PBEsol gives a (110) slab of Ti-Au compound TiAu2 (space group #139) (d_slab = 9.7 Å) a calculated electronic band gap of 0.00 eV.

Experiment gives CuTe2I (P21/c) an optical gap of 1.2 eV (single crystal, 298 K, spectral reflectance). PBEsol gives CuTe2I (space group P21/c) a calculated electronic band gap of 0.78 eV.

When bulk InP (cubic (-43m), F-43m) is measured, the band gap is 1.35 eV. PBE predicts that a (10-10) slab of indium(III) phosphide (InP) (space group #194) (d_slab = 13.4 Å) has a calculated electronic band gap of 0.00 eV.

PBEsol predicts that Co6NiPdSi8 (cobalt nickel palladium silicide) (space group #146) has a calculated electronic band gap of 0.00 eV.

In experiments on GeO2 (P42/mnm), the band gap is 4.68 eV (rutile, 10 K, optical absorption). PBE gives rutile GeO2 (space group P42/mnm) a calculated electronic band gap of 1.27 eV.

In the lab, bulk GaN (wurtzite, P63mc) shows a band gap of 3.39 eV (298 K). HSE06@PBE gives the wurtzite gallium(III) nitride (10-10) surface (space group #186) (d_slab = 11.0 Å) a calculated electronic band gap of 2.85 eV.

HSE06@PBE gives MgZnTe2 (magnesium zinc telluride) (space group #160) a calculated electronic band gap of 2.13 eV.

HSE06@PBE gives the GeSi2 (001) surface (space group #12) (4.5 Å thick hydrogen-passivated film) a calculated electronic band gap of 2.50 eV.

HSE06@PBE predicts that magnesium orthotellurate (Mg3TeO6) (space group #148) has a calculated electronic band gap of 4.88 eV.

LDA gives the (11-20) surface of Si2CGe (space group P3m1) (8.6 Å film) (remark: doubtful: the gap is so narrow that the bands may be crossed or inverted) a calculated electronic band gap of 0.04 eV.

SCAN gives InGaSbAs (space group P3m1) a calculated electronic band gap of 0.00 eV.

PBE+D3 gives the AlGaNP (11-20) surface (space group #156) (d_slab = 8.7 Å) a calculated electronic band gap of 0.84 eV.

GLLB-SC gives a (0001) film of trisilicon tetranitride (Si3N4) (roughly 7 Å in thickness, outermost N sites occupied by Sb) a calculated electronic band gap of 2.99 eV.

Measurements on CdIn2S4 (Fd-3m) find a band gap of 2.35 eV (single crystal, room-temperature optical absorption). HSE06@PBE gives cubic cadmium thioindate a calculated electronic band gap of 2.08 eV.

In the lab, AsLiSe2 (Cc) shows a band gap of 1.11 eV (powder). revPBE+D3(BJ) gives β-AsLiSe2 a calculated electronic band gap of 0.51 eV.

HSE06@PBE predicts that the MgS2Se2Zn3 (11-20) surface (space group #156) (d_slab = 3.9 Å) has a calculated electronic band gap of 4.06 eV.